Simulation summary

## EuMg2Bi2 (P-3m1), +0.8% biaxial strain in the (0001) plane
MACE-MPA-0 (machine-learned potential) results
volume per atom: 31.8 Å³/atom
expt.: unstrained EuMg2Bi2 (P-3m1): volume = 30.90 Å³/atom (173 K, diffraction)

## Mo6W (No. 69), under biaxial strain of +0.75% in the (001) plane
PET-OMat-S (machine-learned potential) results
volume per atom: 16.0 Å³/atom

## rhombohedral AlBiO3 (No. 161)
MACE-MPA-0 (machine-learned potential) results
volume per atom: 11.6 Å³/atom

## MoSe4W (No. 187)
GFN1-xTB (tight binding) results
volume per atom: 19.3 Å³/atom

## Mn2Ti (No. 194), under biaxial strain of -1.2% in the (0001) plane
DFT (r2SCAN) results
volume per atom: 15.2 Å³/atom
expt.: unstrained Mn2Ti (P63/mmc): volume = 13.38 Å³/atom (diffraction)

## Al5PAs3Sb (Imm2), +1.2% biaxial strain in the (001) plane
GFN1-xTB (tight binding) results
volume per atom: 22.4 Å³/atom

## GaInNSb (R3m)
DFT (LDA) results
volume per atom: 19.2 Å³/atom

## BaSrTi2O6 (Fm-3m)
DFT (LDA) results
remark: doubtful: the cells may differ in a second way, such as a distortion that only some of them made, so their differences needn't come from the stated change
volume per atom: 11.9 Å³/atom

## Co3PdSi4 (No. 146)
PET-OMat-S (machine-learned potential) results
volume per atom: 11.7 Å³/atom

## Ge5N8Si (No. 216), +1.5% [111] uniaxial strain
PET-OMat-S (machine-learned potential) results
volume per atom: 10.0 Å³/atom

## FeMnNi2 (No. 47)
MEAM (force field) results
volume per atom: 11.6 Å³/atom

## CaPd2As2 (I4/mmm), -1.5% biaxial strain in the (001) plane
DFT-PBEsol results
volume per atom: 18.3 Å³/atom

## O4SnTe (No. 65)
PBE+D3(BJ) results
volume per atom: 13.9 Å³/atom

## AgCo2Ni (No. 139)
DFT-PBEsol results
volume per atom: 12.0 Å³/atom

## La2Zn17 (No. 166), +2.25% [1-100] uniaxial strain
PET-OMat-S (machine-learned potential) results
volume per atom: 17.1 Å³/atom
expt.: unstrained La2Zn17 (R-3m): volume = 16.89 Å³/atom (diffraction)

## B3Co4Ni3Pr2 (No. 191)
DFT-PBE results
volume per atom: 12.3 Å³/atom

## fcc copper
DFT-PBEsol results
volume per atom: 11.3 Å³/atom
expt.: volume = 11.49 Å³/atom (180 K, diffraction)

## CN5Nb3Ru3 (No. 99)
DFT-PBEsol results
volume per atom: 10.1 Å³/atom

## AgCaGaSb2 (No. 156), under biaxial strain of -1% in the (0001) plane
MACE-MPA-0 (machine-learned potential) results
volume per atom: 27.6 Å³/atom

## silica (No. 182), under biaxial strain of +1.5% in the (11-20) plane
DFT-PBE results
volume per atom: 16.7 Å³/atom
expt.: unstrained SiO2 (P3121): volume = 12.62 Å³/atom (diffraction)

## Tl2ZnTiS4 (C2/m)
DFT (r2SCAN) results
volume per atom: 21.8 Å³/atom

## ReS8TiW2 (No. 156), -1% [11-20] uniaxial strain
PBE+D3(BJ) results
volume per atom: 17.4 Å³/atom

## AlIn3P4 (No. 38), +2% [010] uniaxial strain
DFT-PBE results
volume per atom: 25.1 Å³/atom

## BaTiO3 (Amm2), +1% uniaxial strain along [010]
rigid-ion Morse (force field) results
remark: doubtful
volume per atom: 12.9 Å³/atom
expt.: unstrained BaTiO3 (Amm2): volume = 12.87 Å³/atom (diffraction)